First-principles data

At the AM05 level, Sc2Cd (I4/mmm) (remark: doubtful: it includes the strain energy of another functional's geometry) shows a formation enthalpy of -0.22 eV atom⁻¹.
According to DD-r2SCANH, AlB4N5 (#82) (uniaxially strained by -1.5% along [001]) has a computed band-gap energy of 6.08 eV.
According to r²SCAN, HfRh6Sn (P4/mmm) has a formation enthalpy of -0.54 eV atom⁻¹.
According to HSE06, Ti3Te4 (titanium telluride) (#176) has a cell volume per atom of 25.9 Å³ per atom.
At the r²SCAN level, B20 PtAl (P213) shows a formation enthalpy of -1.12 eV atom⁻¹. In experiments on PtAl (P213), the formation enthalpy is -199.9 kJ/mol, or -1.036 eV/atom (quoted from the de Boer and Pretorius compilations).
At the GFN1-xTB (tight binding) level, TiS2 (titanium sulfide) (#205) shows a cell volume per atom of 16.5 Å³ per atom. Experimentally, TiS2 (C2/m) has a volume of 39.12 Å³/atom (diffraction).
According to SCAN+rVV10, ordered Sn0.25Si0.75 (#115) (using the GeSi3 cell parameters) has an average DOS within approximately ±0.2 eV of the Fermi level of 0.030 states/eV per atom.
According to PBEsol+DMFT, Ru6Cd5P (ruthenium cadmium phosphide) (#71) (at a pressure of 5 GPa) has a largest paramagnetic-state d-shell local moment at long times of 0.434 μ_B, a max. d-shell μ_inst of 1.565 μ_B and an effective mass enhancement of 1.383.